First-principles data

Q: What does DFT (r2SCAN) give for Mg₁₆Zr₇SbO₃₂ [P2/m, No. 10]?
A: The magnetic moment is 0.00 μB per atom.

Q: What does RPBE give for the (001) KNi₁₀Ge₅ surface [P4/mmm, No. 123] (ISPIN = 1)?
A: The surface energy is 0.25 J/m².

Q: What does DFT (r2SCAN) give for lithium indium selenide [Fd-3m, No. 227]?
A: The bulk modulus is 47 GPa.

Task: estimate the r2SCAN+rVV10 result for Sr₃Bi₈CdO₂₄ [P-31m, No. 162].
Answer: bulk modulus 91 GPa

In the lab, TiO2 (C2/m) shows a density of 3.73 g/cm³ (TiO2(B), monoclinic). In the lab, TiO2 (anatase, I41/amd) shows a smallest direct gap of 3.98 eV (experiment quoted from earlier work).
Q: What does hybrid DFT (HSE06) give for bronze-phase titanium dioxide?
A: The computed least direct gap is 4.65 eV, the density is 3.75 g/cm³ and the energy above competing phases is -159 meV/atom.

Task: estimate the DFT (r2SCAN) result for petedunnite (CaZnSi₂O₆).
Answer: density 3.85 g/cm³, energy above competing phases 10 meV/atom and cohesive energy 5.87 eV/atom

Q: What does an optimally tuned hybrid (PBE-based) give for chalcopyrite GaAlN₂?
A: The tuned share of exact exchange at short range is 25.8 % and the spread of the Wannier function that it's tuned on is 1.37 Å².

Task: estimate the DFT-LDA result for W16Mo15Ru [Immm].
Answer: magnetic moment 0.00 μB per atom